Computed values

SevenNet-l3i5 (machine-learned potential) gives rhombohedral NaLiTaNbO6 (R3) a mean atomic volume of 11.9 Å³ per atom.
PW91 gives tetragonal Mg2SnP2 (P-4m2) a mean atomic volume of 21.4 Å³ per atom.
DFT (PBE) gives gold a mean atomic volume of 18.0 Å³ per atom. Measurements on Au (Fm-3m) find a volume of 16.88 Å³/atom (293 K, diffraction).
DFT (PBE) gives tetragonal BaCuRuAs2 (I-4m2) a mean atomic volume of 21.7 Å³ per atom.
DFT (PBEsol) predicts that Cu2HfP2 (P-3m1) has a mean atomic volume of 15.0 Å³ per atom.
CHGNet 0.3.0 (machine-learned potential) predicts that wurtzite AlN (P63mc) has a mean atomic volume of 10.6 Å³ per atom. In the lab, it shows a volume of 10.43 Å³/atom (diffraction).
rev-vdW-DF2 gives HfSnS4 (P2/m) a mean atomic volume of 22.6 Å³ per atom.
PBE+D3(BJ) predicts that BiVP2Br2 (Pm) has a mean atomic volume of 23.7 Å³ per atom.
DFT (PBEsol) gives trigonal Ga3SbAs2 (P3m1) a mean atomic volume of 24.9 Å³ per atom.
DFT (PBEsol) gives rhombohedral Pt3Te3SeS2 (R3) a mean atomic volume of 20.8 Å³ per atom.
r2SCAN meta-GGA gives triclinic Zn4Sn2SiGeN8 (P1) a mean atomic volume of 12.1 Å³ per atom.
PET-OMAD-S (machine-learned potential) gives triclinic In4AlP3As2 (P1) a mean atomic volume of 25.4 Å³ per atom.
DFT (PBEsol) gives ZrTa3C4 (Pm-3m) a mean atomic volume of 11.3 Å³ per atom.
DFT-LDA predicts that tetragonal AlGa2BP4 (P-42m) has a mean atomic volume of 17.6 Å³ per atom.
PET-OMAD-S (machine-learned potential) gives Ga2B4N3P3 (Cm) a mean atomic volume of 13.5 Å³ per atom.
DFT (PBE) gives rhombohedral BiRuO3 (R3c) a mean atomic volume of 12.3 Å³ per atom.
PET-OMAD-S+D3(BJ) (machine-learned potential) gives rhombohedral bismuth(III) telluride (R-3m) a mean atomic volume of 31.5 Å³ per atom. When it is measured, the volume is 33.87 Å³/atom (diffraction).
vdW-DF-C09 gives ZrMoTe8 (P422) a mean atomic volume of 29.6 Å³ per atom.
DFT (PBEsol) predicts that nickeline (NiAs) (P63/mmc) has a mean atomic volume of 14.0 Å³ per atom. In the lab, it shows a volume of 14.07 Å³/atom (diffraction).
MACE-MPA-0 (machine-learned potential) gives rhombohedral RbKSn2O3 (R-3m) a mean atomic volume of 23.8 Å³ per atom.
DFT (PBEsol) gives rhombohedral CoPd (R-3m) a mean atomic volume of 12.7 Å³ per atom.
PET-OMAD-S (machine-learned potential) gives trigonal MoSi3C4 (P3m1) a mean atomic volume of 10.9 Å³ per atom.
MACE-MPA-0 (machine-learned potential) gives rhombohedral ZnCdC2O6 (R-3) a mean atomic volume of 10.9 Å³ per atom.
r2SCAN meta-GGA predicts that hexagonal titanium(II) sulfide (P63/mmc) has a mean atomic volume of 14.8 Å³ per atom. Experimentally, TiS (P63/mmc) has a volume of 15.18 Å³/atom (diffraction).